trigonal Al2GaSb3 [P-3m1] | PBE | volume: 24.1 Å³/atom
rhombohedral Zn3Be2S3Se2 [R3m] | MACE-MPA-0+D3(BJ) (machine-learned potential) | volume: 18.6 Å³/atom
hexagonal ReZrS2Te2 [P-6m2], at 1.5 GPa | r²SCAN+rVV10 | volume: 22.2 Å³/atom
rhombohedral BiSb3S6 [R3m] | LDA | volume: 23.3 Å³/atom
monoclinic CoPt3GeSi3 [Pm], (001) biaxial strain, ε = -1% | PBEsol | volume: 14.2 Å³/atom
monoclinic GeSi2N4 [Pm], uniaxially strained by +0.8% along [001] | SevenNet-0+D3(BJ) (machine-learned potential) | volume: 11.1 Å³/atom
GeSi3 [P3m1], -2% biaxial strain in the (10-10) plane | GFN1-xTB (tight binding) | volume: 22.0 Å³/atom
PbBr2 [P42/mnm] | SevenNet-0 (machine-learned potential) | volume: 40.1 Å³/atom [experiment: PbBr2 (Pnma): volume 30.32 Å³/atom (diffraction)]
trigonal MoVI6 [P-31m] | rVV10 | volume: 35.0 Å³/atom
15R-ZnS [R3m], -0.5% uniaxial strain along [1-100] | PBE+D3(BJ) | volume: 19.5 Å³/atom [experiment: unstrained ZnS (15-layer polytype, R3m): volume 19.85 Å³/atom (diffraction)]
BeGeP2 [I-42d], +1.5% uniaxial strain along [001] | RPBE | volume: 18.3 Å³/atom
CdTe | WC | volume: 33.9 Å³/atom [experiment: volume 34.01 Å³/atom (diffraction)]